| compound | space group | experiment | method | result |
|---|---|---|---|---|
| Ca-Au-Pb compound CaAuPb | Pmmn, orthorhombic | - | r2SCAN meta-GGA | density 9.70 g/cm³; energy above competing phases -22 meV/atom; cohesive energy 3.44 eV/atom; states at Fermi level 0.30 per eV per atom |
| Gd-Y-Cd compound GdY$_{2}$Cd$_{3}$ | P4/mmm, tetragonal | - | r2SCAN meta-GGA | magnetic moment 1.34 μB per atom |
| threefold-coordinated F in 3 nm HfO$_{2}$ on 1.6 nm SiO$_{2}$ with a −0.2 V dipole | - | - | VASP (PBEsol, Makov-Payne) | binding energy 0.000 eV; log10 of the threshold drift in mV -0.318; log10 of the gate leakage in A/cm² -4.73; log10 of the telegraph noise in µV 2.25 |
| nickeline (NiAs) | P63/mmc | - | DFT (PBE) | magnetic moment 0.00 μB per atom |
| Tl$_{2}$Cu$_{2}$SiS$_{4}$ | Ccce, orthorhombic | - | r2SCAN+rVV10 | formation energy -0.54 eV per atom |
| Cs-Pd-Au compound Cs$_{6}$PdAu$_{2}$ | P$\bar{3}$1m, trigonal | - | r2SCAN+rVV10 | magnetic moment 0.07 μB per atom |
| matlockite-type PbBrF | - | volume = 22.10 Å³/atom (diffraction) | r2SCAN+rVV10 | volume 21.9 Å³ per atom |
| SrB$_{4}$O$_{7}$ | Pmn2$_{1}$, orthorhombic | optical gap = 10.33 eV (orthorhombic Pmn21, optical absorption edge) | DD-r2SCANH with spin-orbit coupling | theoretical band gap 11.24 eV |